the equilibrium of donors and electrons run on trigonal GaAlN2 [P3m1, trigonal], density: 18, kelvin: 300, masses: electron 0.25 hole 2.75 finished: Fermi level at 300 K, below the conduction-band bottom = 0.05 eV
r2SCAN run on EuO [Fm-3m] finished: density = 8.67 g/cm³, energy above competing phases = -105 meV/atom, cohesive energy = 5.54 eV/atom, states at Fermi level = 0.47 per eV per atom [experimental value: density = 8.21 g/cm³]
r2SCAN run on wurtzite ZnS [P6_3mc, hexagonal] finished: net magnetic moment = 0.0 μB per atom
HSE06 run on rhombohedral SrLaNiFeO6 [R3, rhombohedral] finished: band gap by HSE06 = 0.12 eV
HSE06 run on wurtzite ZnO [P63mc] finished: band gap by HSE06 = 2.53 eV [experimental value: band gap = 3.2 eV (wurtzite)]
r2SCAN run on cubic KMoO3 [Pm-3m, cubic] finished: density = 5.06 g/cm³, energy above competing phases = -1 meV/atom, cohesive energy = 5.23 eV/atom, states at Fermi level = 0.21 per eV per atom
r2SCAN run on LiFePO4 [Pnma], element: Li finished: mean binding energy of the Li = 2.89 eV per atom, mean voltage for removing all the Li = 2.89 V, swelling with the Li, against the emptied crystal = 4.5 %
DEVSIM run on zinc-blende GaP [F-43m, cubic], thickness: 1500, lifetime: 10 finished: efficiency of the tandem cell = 4.6 %, short-circuit current of the top cell = 2 mA/cm², short-circuit current of the silicon cell = 40.6 mA/cm², open-circuit voltage of the top cell = 1.77 V
PBEsol with spin-orbit coupling, with the coupling to phonons run on cubic Pb3Bi [Pm-3m, cubic], mu star: 0.09 finished: Sommerfeld coefficient γ with spin-orbit coupling = 15.51 mJ/(mol K²)
GW (G0W0 from r2SCAN) run on cubic ZnSe, start: r²SCAN finished: calculated band gap = 2.8 eV [experimental value: band gap = 2.7 eV (p-type)]
r2SCAN run on cubic La2NiMnO6 [Fm-3m, cubic] finished: formation energy = -2.8 eV per atom
Exact exchange alone, on PBE+U's orbitals run on perovskite KNiF3 [Pm-3m], u change: 4.0 finished: coupling between nearest neighbours by exact exchange alone (positive if antiferromagnetic) = 0.900 meV
r2SCAN run on LiEuH3 [Pm-3m] finished: density = 5.22 g/cm³, energy above competing phases = -8 meV/atom, cohesive energy = 2.76 eV/atom, states at Fermi level = 0.04 per eV per atom
r2SCAN run on monoclinic SrLaCuMnO6 [Cm, monoclinic] finished: formation energy = -2.4 eV per atom
GW (G0W0 from r2SCAN) run on β-Ga2O3, start: r²SCAN finished: calculated band gap = 4.9 eV [experimental value: band gap = 4.6 eV (beta, monoclinic, powder, 300 K, diffuse reflectance)]
r2SCAN run on KPdF3 [R-3c] finished: calculated least direct gap = 2.17 eV